1. anti-ThCr2Si2-type Gd2BiO2: MACE-MPA-0 (machine-learned potential) mean atomic volume 21 Å3/atom
2. trigonal Mn3Ni6InGa2 (space group P-3m1): GGA-PBE mean atomic volume 13 Å3/atom
3. tetragonal Ba2SnO4 (barium orthostannate) (space group I4/mmm): MACE-MPA-0 (machine-learned potential) mean atomic volume 17 Å3/atom [lab value: volume 16.17 Å³/atom (diffraction)]
4. L21 VCo2Al: PET-OMat-S (machine-learned potential) mean atomic volume 12 Å3/atom
5. cubic aluminum phosphide: GFN1-xTB (tight binding) mean atomic volume 21 Å3/atom
6. CuInSSe (space group Cc): GGA-PBE mean atomic volume 24 Å3/atom
7. monoclinic YSc3In2P2N4 (space group C2/m): MACE-MPA-0 (machine-learned potential) mean atomic volume 15 Å3/atom
8. cubic Nb6AlSn (space group Pm-3): GGA-PBEsol mean atomic volume 18 Å3/atom
9. YInGeMoS8 (space group I-4m2): GGA-PBEsol mean atomic volume 24 Å3/atom
10. tetragonal La2Ni2In (space group P4/mbm): r²SCAN mean atomic volume 23 Å3/atom
11. orthorhombic SnSiO4 (space group Pnc2): rigid-ion Morse (force field) mean atomic volume 11 Å3/atom
12. RbGeCl3 (space group P21/m): PET-MAD-S 1.6 (machine-learned potential) mean atomic volume 31 Å3/atom [lab value: volume 30.86 Å³/atom (diffraction)]
13. orthorhombic SnGeO4 (space group Cmmm): GGA-PBEsol mean atomic volume 11 Å3/atom
14. rock-salt scandium bismuthide (space group Fm-3m): GGA-PBEsol mean atomic volume 26 Å3/atom
15. monoclinic HfSiO4 (hafnium silicate) (space group P2_1/c): SevenNet-l3i5 (machine-learned potential) mean atomic volume 10 Å3/atom [lab value: HfSiO4 (I41/amd): volume 10.73 Å³/atom (diffraction)]
16. monoclinic Ga2AlP2As (space group Cm): GGA-PBEsol mean atomic volume 21 Å3/atom
17. cubic KLaHfTiO6 (space group F-43m): SevenNet-l3i5 (machine-learned potential) mean atomic volume 13 Å3/atom
18. tetragonal HfNi2Si2 (space group I4/mmm): GGA-PBE mean atomic volume 14 Å3/atom
19. Ga3AsP2O12 (space group C2): SevenNet-0+D3(BJ) (machine-learned potential) mean atomic volume 13 Å3/atom
20. cubic Mo3W (space group Fm-3m): EAM (force field) mean atomic volume 16 Å3/atom
21. cubic V3W (space group Fm-3m): GGA-PBEsol mean atomic volume 14 Å3/atom
22. trigonal Be2YNbSi2 (space group P-3m1): r²SCAN mean atomic volume 15 Å3/atom
23. orthorhombic ScVAl2 (space group Pmmm): MACE-MPA-0 (machine-learned potential) mean atomic volume 17 Å3/atom
24. hexagonal RbFeCl3 (space group P6_3/mmc): GGA-PBEsol mean atomic volume 24 Å3/atom